DFT results

| Formula | Space group | Method | Calculated bandgap energy [eV] | measured |
|---|---|---|---|---|
| Mo1 O6 Te1 | Pc, #7 | r2SCAN+U | 2.13 | - |
| Ge1 Lu2 O5 | Pnnm, #58 | HSE06 | 5.27 | - |
| ordered CsSbTe0.5S1.5 | P-1, #2 | HSE06 | 2.07 | - |
| As1 S3 | P4132, #213 | G0W0 with spin-orbit coupling | 4.20 | - |
| Mg2 O6 Sn1 Ti1 | R-3, #148 | HSE06 | 5.29 | - |
| scheelite-type potassium tetraoxorhenate(VII) | - | HSE06 | 5.67 | - |
| O3 Rb1 Re1 S1 | P21/c, #14 | HSE06 | 3.87 | - |
| Ag1 K2 S3 Sb1 | P213, #198 | HSE06 | 3.03 | - |
| Al1 In1 O3 | P63mc, #186 | HSE06 | 3.98 | - |
| nickel(II) dicyanamide (NiC4N6) | P42/mnm, #136 | HSE06 | 4.34 | - |
| beryllium sulphide (BeS) | R3m, #160 | HSE06+D3 | 4.37 | BeS (F-43m): band gap = 5.5 eV |
| Be3 Ge1 N5 P1 | P-4, #81 | HSE06 | 4.92 | - |
| B2 O6 W1 | P2/c, #13 | r2SCAN | 3.69 | - |
| Hf2 N4 Th1 | Pnma, #62 | HSE06 | 1.05 | - |
| Ag3 Cd1 Na8 | P422, #89 | PBEsol | 0.00 | - |
| Na2 O12 Sr1 V4 | P4/nbm, #125 | HSE06 | 4.75 | - |
| Cs8 F21 H3 K4 La4 | P-1, #2 | r2SCAN | 3.63 | - |
| Al2 Ge2 Re1 W1 | P4mm, #99 | LDA | 0.00 | - |
| Hg1 La1 N6 Y5 | P4/nmm, #129 | r2SCAN | 0.00 | - |
| Ba1 Bi2 O24 Ru8 | P21/m, #11 | HSE06 | 1.49 | - |
| Ni2Pd5Al8 | R-3m | r2SCAN | 0.00 | - |
| Bi3 O6 Y1 | Im-3m, #229 | r2SCAN | 2.76 | - |
| Cd4 O9 Ta2 | P-3c1, #165 | HSE06 | 3.53 | - |
| Rh2TaVO8 | Imm2 | HSE06 | 1.43 | - |
| Ba3 O5 Ru1 | P4/mmm, #123 | r2SCAN | 0.00 | - |
| MoSn15Ge16Si31Br | P1 | HSE06 | 0.61 | - |
| orthorhombic magnesium silicon nitride | - | LDA | 4.33 | band gap = 5.6 eV (wurtzite-type superstructure, orthorhombic, powder, X-ray absorption and emission spectroscopy) |
| Be1 P2 Sn1 | P-4m2, #115 | r2SCAN+rVV10 | 0.73 | - |
| As1 Bi1 Cu4 I4 | R3m, #160 | HSE06+D3 | 0.86 | - |
| ordered Sr0.5Ca0.5O2H | P21/m, #11 | HSE06 | 4.83 | - |
| Hf2GeTe2 | R-3m | HSE06 | 0.00 | - |
| Sn3O4 | Pbcn | HSE06 | 2.37 | Sn3O4 (phase not stated): band gap = 2.9 eV (approximate value) |